PBE run on lead bromide iodide (PbIBr) (#62) finished: volume = 46 A^3/atom
r2SCAN run on B2Mn2Sc (#139) finished: volume = 11 A^3/atom
r2SCAN run on Li2LuNaP2 (#164) finished: volume = 17 A^3/atom
r2SCAN run on Re2Co2BeSi (Cmcm) finished: volume = 11 A^3/atom
vdW-DF3-opt2 run on Bi2CuS3Cl (Cm) finished: volume = 25 A^3/atom
r2SCAN+rVV10 run on F2OPb2 (#137) finished: volume = 19 A^3/atom [observed: volume = 19.02 Å³/atom (diffraction)]
r2SCAN+U run on NdCu3Fe4O12 (Im-3) finished: volume = 10 A^3/atom [observed: volume = 9.92 Å³/atom (300 K, diffraction)]
r2SCAN run on NbZnGa2 (I4/mmm) finished: volume = 16 A^3/atom